formula  symmetry  system  method  remark  result  experiment
Ba1 Pb1  No. 63  unit cell chosen so that c < a < b  r²SCAN  -  lattice constant a 5.386 Å; lattice constant b 12.746 Å; lattice constant c 4.867 Å  a = 5.29, b = 12.6, c = 4.78 Å (on the paper's own axes)
HN(CH3)2* ⟶ CH3NHCH2* + H* at the Ni-terminated (100) facet of δ-phase Ni2Si (lattice constants b < a < c)  -  -  rev-vdW-DF2  this method missed its lab check  activation barrier from the adsorbed reactant 1.01 eV; energy of the transition state relative to the gas-phase reactant -0.51 eV  -
a free-standing (010) film of 6 cation layers cut from monoclinic (P21/c) HfO2  -  1×2 cell, bare  r²SCAN+rVV10  this method missed its lab check  change from the bulk in the spacing between cation layers 1 and 2 (counted from the surface, mean of both faces) -8.2 %; change from the bulk in the spacing between cation layers 2 and 3 (counted from the surface, mean of both faces) 2.0 %; change from the bulk in the spacing between cation layers 3 and 4 (counted from the surface, mean of both faces) -0.8 %  -
Ni1 Si1  No. 62  Au diffusion by exchange with a vacancy, at a Si lattice site with a paired Si vacancy, cell axes ordered b < a < c  r²SCAN  -  Bader charge of Au (at the transition state) -0.61 e; magnetic moment of Au (at the transition state) 0.0 μB; relaxation volume (at the transition state) 4.4 Å³; shortest Au-Si distance (at the transition state) 2.43 Å; shortest Au-Ni distance (at the transition state) 2.50 Å  -
initially clean TiN(100) after O-for-N substitution at 1.4 nm⁻²  -  removal of one surface atom as NO(g), surface unit cell of 0.71 nm²  rev-vdW-DF2//r²SCAN+rVV10  not checked against measurements; an upper bound  removal energy (at the easiest site found, with any ligands taken from the surface) 9.72 eV  -
α-cristobalite SiO2(101) with 4.9 single silanols per nm²  -  reaction O-Hf(MeCp)2(OMe)* + H2S → O-Hf(MeCp)2(SH)* + MeOH (co-reactant's ligand exchange; following O-H* + Hf(MeCp)2Me(OMe) → O-Hf(MeCp)2(OMe)* + CH4; the grafted Hf is bonded to one O of the surface), 1.63 nm² cell  transition-state theory on r²SCAN+rVV10  this method missed its lab check on barriers; a higher saddle may lie on the way  log10 of the rate constant of crossing the barrier in s⁻¹ (from the adsorbed state, 300 °C) 3.1; log10 of the rate constant of crossing the barrier in s⁻¹ (from the adsorbed state, 400 °C) 4.5  -
bare Ge(111), with adatoms and rest atoms (2×2)  -  recoil ejection of Ge from the surface, kick along the outward normal to the Ge atom, which has 3 Ge-Ge bonds to the surface and lies 0.73 Å below the highest atom, 1.66 nm² cell at 0 K, one trajectory after a recoil of 6.187 eV  r²SCAN molecular dynamics  -  greatest force pulling the Ge back 3.53 eV/Å; rise of the Ge at the greatest force 1.01 Å; angle of its flight from the normal (as the Ge comes clear) 1 degrees; kinetic energy of its lateral motion (as the Ge comes clear) 0.00 eV; kinetic energy of the slab (as the Ge comes clear) 0.28 eV; largest displacement in the slab (as the Ge comes clear) 0.51 Å  -
Pca2_1 HfO2 with 12.5 cat.% Y clustered on adjacent cation sites and compensating V_O on 3.12% of O sites  -  stress-free Hf28Y4O62 cell, monodomain, 1 = long axis, 3 = polarization direction with fluorite as the nonpolar reference  r²SCAN+rVV10  not checked against measurements; functionals disagree widely  piezoelectric constant d33 1.2 pm/V; piezoelectric constant d33,f of a clamped film (along c) 0.47 pm/V  -
surface reaction Mo(CH2CHCH2)* + H* = Mo* + CH3CHCH2* on the (111) facet of Mo  -  -  rev-vdW-DF2  the saddle is only one stage's, and another may be higher; DFT didn't follow the whole path; the saddle is mainly another motion than the bond's breaking  Mo-C distance in the transition state (breaking bond) 2.44 Å; C-H distance in the transition state (forming bond) 1.10 Å; magnitude of the transition state's imaginary frequency (rigid slab) 103 cm-1; net Bader charge on the adsorbate in the transition state -0.35 e; zero-point correction to the forward barrier 0.09 eV  -
a-InGaZnO4 functionalized with OH at 6.9 groups/nm²  -  C atom (bonded to 3 H and N; C-N 1.46 Å) of intact adsorbed ZrCp(NMe2)3, θ = 0.86 nm⁻²  r²SCAN ΔSCF on r²SCAN+rVV10 geometries  its lab check passed, but had no case like this; one small patch, and a learned potential made the glass; the surface is metastable, as it has a lower form; at best metastable, as a reacted form is lower  core-level C 1s binding energy (from the vacuum level of the adsorbate-free surface, calibrated to one measured line) 289.56 eV  -
OH/H-terminated Si(100)-(2×1), one OH and one H per dimer, with the OH groups all on one side of the row  -  etch step (*Si)2(*SiH)Si(OH) + HCl(g) → (*Si)(*SiH)SiCl(OH) + *SiH (HCl breaking the Si-Si back bond), surface unit cell of 1.18 nm²  transition-state theory on r²SCAN+rVV10  this method missed its lab check on barriers; a lower path may exist  log10 of the rate of crossing the barrier in s⁻¹ (from the gas at 1 Torr, per free site, 25 °C) -25.9; log10 of the rate of crossing the barrier in s⁻¹ (from the gas at 1 Torr, per free site, 250 °C) -13.5; log10 of the rate of crossing the barrier in s⁻¹ (from the gas at 1 Torr, per free site, 600 °C) -6.8; log10 of the rate constant of crossing the barrier in s⁻¹ (from the adsorbed state, 25 °C) -24.3; log10 of the rate constant of crossing the barrier in s⁻¹ (from the adsorbed state, 250 °C) -8.2; log10 of the rate constant of crossing the barrier in s⁻¹ (from the adsorbed state, 600 °C) 0.4  -
zinc-blende InP  No. 216  In vacancy, charge -1, spin 1, about C2v symmetry, nucleus: In with 4 P at 2.56 Å, 4.8 Å from the atom with the most spin, mean of 6 alike  DD-PBE0 on HSE06 geometries  a lower, rearranged state exists; the ground state is unsure  net spin on the atom (in its Voronoi cell) -0.001 electrons  -
the gas-phase dissociative ionization e⁻ + SiFClI → SiFI⁺ + Cl + 2 e⁻  -  -  PBE0-D3(BJ)//ωB97X-D3(BJ)  not checked against measurements  thermochemical threshold energy at 0 K 12.32 eV  -
atomic Ru adsorbed on the Al-terminated (210) facet of RuAl (structure type CsCl)  -  most stable bulk-truncated termination  RPBE  the same calculation in r2SCAN missed its lab check on pure metals' adatoms; its lowest form is Ru on Al's site plus Al adatom; a lower path may exist; uses lower magnetic states in which it wasn't relaxed  migration barrier (across [001]) 1.67 eV; activation energy of diffusion, formation plus migration (across [001], stoichiometric crystal at 300 °C) 2.90 eV; migration barrier counted from the lowest metastable state on its path (across [001]) 1.67 eV  -
the gas-phase protolysis Ni(acac)2 + N2H4 → Ni(NH2NH)(acac) + Hacac  -  Hacac: acetylacetone (enol), acac: acetylacetonate  PW6B95-D3(BJ)//ωB97X-D3(BJ)  the same calculation in ωB97M-V missed its lab check on activation energies; a ground state's spin is unsure; spin-contaminated  transition-state enthalpy at 298 K (relative to the separated reactants, singlet path, step 1 of 2) 55.0 kJ/mol  -
amorphous Ga-Zn-O with Ga:Zn = 2:1  -  O atom (neighbours Ga at 1.90 Å (which has 4 O), Zn at 1.98 Å (4 O), Zn at 2.05 Å (4 O), Zn at 2.10 Å (4 O); 1.75 Å from the defect) at an O vacancy (charge +2; the missing O was bonded to 2 Ga and 2 Zn; nearest metals Ga at 1.8 Å, Zn at 2.3 Å, Zn at 2.6 Å, Ga at 2.6 Å and Zn at 3.0 Å)  r²SCAN ΔSCF  not checked against measurements; a learned potential made the glass; includes a lasting rearrangement of the glass; without the cell's charged background, about 0.2 eV higher per unit of positive charge  core-level O 1s binding-energy shift (relative to its element's mean in the defect-free film) 0.35 eV  -
amorphous In-Ga-Zn oxide (In:Ga:Zn = 2:3:1)  -  O atom (bonded to 3 In and 1 Ga at 1.93 to 2.41 Å), defect-free, quenched sample 2  LAK on r²SCAN geometries  such values missed their lab check; a learned potential made the glass  quadrupole coupling C_Q of ¹⁷O 1.31 MHz  -
Sc(Me-amd)3 adsorbed on Al/Sc-terminated Al3Sc(111)  -  Me-amd: N,N'-dimethylacetamidinate  r²SCAN+rVV10//rev-vdW-DF2  the same calculation in rev-vdW-DF2 missed its lab check  adsorption energy (negative if bound) -2.74 eV; formation energy (against Sc(s), CH4(g), NH3(g) and H2(g)) 8.84 eV  -
the first transition state in the aqueous cleavage of the Si-N bond of Si(NHSiH3)2F-NHSiH3 (a cluster model of silicon nitride) by H3PO4  -  3 further explicit waters, etchant at 1 mol/L, associative path; at this point: Si-O forms  B3LYP-D4/C-PCM  -  Si-N distance (bond to the leaving group) 1.728 Å; magnitude of the imaginary frequency 32 cm-1; Si-O distance (forming bond) 2.796 Å; angle between the forming bond and the bond to the leaving group 84 degrees  -
amorphous In-Ga-Zn oxide (In:Ga:Zn = 5:1:6)  -  In atom (neighbours O at 2.13, 2.15, 2.16, 2.23, 2.30 and 2.35 Å; nearest metal Zn at 3.01 Å; 4.98 Å from the defect) at an O vacancy (charge +1; the missing O was bonded to 2 In and 2 Zn; nearest metals In at 1.7 Å, In at 2.1 Å, Zn at 2.4 Å, Zn at 2.7 Å and Zn at 2.9 Å)  r²SCAN  not checked against measurements; a learned potential made the glass; it may ionize in a larger cell; this method's Ga and In couplings were 30 to 70% too small in two measured radicals; the isotropic part lacks core polarization; this form is never the stable one in HSE06  isotropic ¹¹⁵In hyperfine coupling 71.1 MHz; principal ¹¹⁵In hyperfine value (smallest in size) 69.1 MHz; principal ¹¹⁵In hyperfine value (middle in size) 69.3 MHz; principal ¹¹⁵In hyperfine value (largest in size) 74.9 MHz  -
m-Hf0.5Zr0.5O2 (001) slab in vacuum (P21/c, 8 cation layers)  -  alternating Hf/Zr layers, 2 substitution(s) of 2 F for one O per 27 Å² cell on each side  r²SCAN+rVV10  not checked against measurements  spacing between cation layers 7 and 8 (counted from the face with the higher vacuum level) 2.628 Å  -
zb-GaN:Lu with Lu on 50% of cation sites  -  σ = 0, single SQS configuration, Ga24Lu24N48  GGA-PBEsol  the same calculation in HSE06 missed its lab check  calculated band gap (counting any defect levels) 1.89 eV  -
gaseous SiMe(NMe2)3⁺  -  doublet, cation of: tris(dimethylamino)(methyl)silane  ωB97X-D3(BJ)  -  lowest Hirshfeld spin population on one dimethylamido ligand 0.00; highest Hirshfeld spin population on one dimethylamido ligand 0.49  -
gas-phase reaction ZrCl3(O2CH) → ZrCl3 + O2CH  -  -  PBE0-D3(BJ)  not checked against measurements  bond dissociation enthalpy at 298 K 484.5 kJ/mol; reaction entropy at 298 K and 1 bar 171 J/(mol K)  -
I1 Pd1 Te1  No. 131  r2SCAN-optimized geometry  r²SCAN with spin–orbit coupling  without dispersion, so weakly bound layers or chains may lie too far apart  mean Fermi velocity 8.20 ×10⁵ m/s  -
bare Ru(0001)  -  O atom (in CHO2; bonded to H and C) of reacted HCOOH (split into CHO2 (on Ru) and H (on Ru)), coverage 0.99 per nm²  PBEsol ΔSCF on r²SCAN+rVV10 geometries  not checked against measurements; other products may be lower  core-level O 1s binding-energy shift (relative to O bonded to H and C in gaseous HCOOH, after adding the adsorbate-free surface's work function) -2.40 eV  -
reaction GaH(PH3)(g) → Ga(PH3)(g) + H(g)  -  -  CCSD(T)//ωB97X-D3(BJ)  not checked against measurements  bond dissociation energy at 0 K 2.83 eV  -
α-Al2O3  R-3c  N on O's site, charge 0, spin 1/2, about C2 symmetry, nucleus: O with 4 Al at 1.86 to 1.97 Å, 2.87 Å from the atom with the most spin, mean of 2 alike  DD-PBE0 on HSE06 geometries  -  isotropic ¹⁷O hyperfine coupling a -3.63 MHz; axial ¹⁷O hyperfine coupling b (A∥ = a + 2b) -2.29 MHz; quadrupole coupling eQVzz/h of ¹⁷O 2.38 MHz; net spin on the atom (in its Voronoi cell) 0.011 electrons  -
clean W(110) surface  -  dichlorobis(cyclopentadienyl)hafnium adsorbed on a full inhibitor layer of acetic acid (bound by AcOH → C2H3O2* + ½ H2; 7.4 per nm²), 1.48 nm² surface unit cell  transition-state theory on optB88-vdW//r²SCAN+rVV10  not checked against measurements; with estimated vibrations  log10 of the rate constant of molecular desorption in s⁻¹ (150 °C) 11.1; log10 of the rate constant of molecular desorption in s⁻¹ (250 °C) 12.4  -
aqueous [MoCl2(H2O)4]⁺ ion  -  S = 3/2 state in an octahedral environment  ωB97M-V/SMD//B3LYP-D4 with 12 explicit outer waters  -  total intrinsic atomic orbital charge on the outer waters 0.53 e  -
I in place of one Si atom 2.7 Å below the Si-terminated IrSi(011) surface  -  axes b < a < c  rev-vdW-DF2  this method missed its lab check on pure metals; a whole plane shifted sideways, so it may depend on the slab's size  substitution energy (I taken from gaseous HI minus ½ H2, Si returned to solid Si) 3.81 eV  -
Be12 Nb1  No. 139  r2SCAN-optimized geometry  r²SCAN  -  ballistic conductance per area (across the (001) plane) 0.597 ×10¹⁵ S/m²; ballistic conductance per area (across the (100) plane) 0.392 ×10¹⁵ S/m²; ballistic conductance per area (across the (110) plane) 0.414 ×10¹⁵ S/m²; ballistic conductance per area (across the (101) plane) 0.553 ×10¹⁵ S/m²; ballistic conductance per area (across the (111) plane) 0.526 ×10¹⁵ S/m²  -